{"formula": "Fe6Si (iron silicide)", "sg": "#166", "case": "5 GPa", "xc": "r²SCAN", "magnetic moment [μB/atom]": 1.96}
{"formula": "Rb4NaInLi2Te4", "sg": "#121", "xc": "HSE", "theoretical band gap [eV]": 1.50}
{"formula": "Zr3NbCN3", "sg": "#38", "xc": "WC", "remark": "doubtful: it includes the strain energy of another functional's geometry", "E_f [eV/atom]": -1.73}
{"formula": "C10H22", "sg": "P-1", "xc": "HSE06+D3(BJ)", "theoretical lowest direct bandgap [eV]": 8.103}
{"formula": "ZrVS2Se2", "sg": "P-6m2", "xc": "HSE", "remark": "doubtful: it includes the strain energy of another functional's geometry", "E_f [eV/atom]": -1.06}
{"formula": "V-Ni compound V2Ni3", "sg": "#139", "xc": "GGA-PBEsol", "mean density of states in a window of roughly ±0.2 eV centred on EF [states/eV per atom]": 1.002}
{"formula": "Cu2ZrTe3 (copper zirconium telluride)", "sg": "#44", "xc": "GGA-PBEsol", "remark": "doubtful: the gap is so narrow that the bands may be inverted", "average electron effective mass [m0]": 0.65}
{"formula": "C12O12Ru4S4", "sg": "I-43m", "case": "at 1.5 GPa", "xc": "HSE", "remark": "doubtful", "harmonic mean of the directional hole effective masses [m0]": 5.735}
{"formula": "MgS (magnesium monosulfide)", "sg": "#186", "case": "P63mc symmetry prior to optimization", "xc": "HSE", "remark": "doubtful: it includes the strain energy of another functional's geometry", "total energy with respect to the P3m1 structure [meV/atom]": -1.97}
{"formula": "Pb2Se3 (lead selenide)", "sg": "#167", "case": "biaxially strained by -1% in the (0001) plane", "xc": "TM", "mean density of states in a window of roughly ±0.2 eV centred on EF [states/eV per atom]": 0.834}
{"formula": "Cs2HgSnS4 (cesium mercury tin sulfide)", "sg": "#5", "xc": "HSE", "E_f [eV/atom]": -0.82}
{"formula": "C4H12CuN2O4", "sg": "P21/c", "case": "at 1 GPa", "xc": "SevenNet-0+D3(BJ) (machine-learned potential)", "cell volume per atom [Å³/atom]": 7.9, "measured": "C4H12CuN2O4 (P21/c) at ambient pressure: volume 8.71 Å³/atom (295 K, diffraction)"}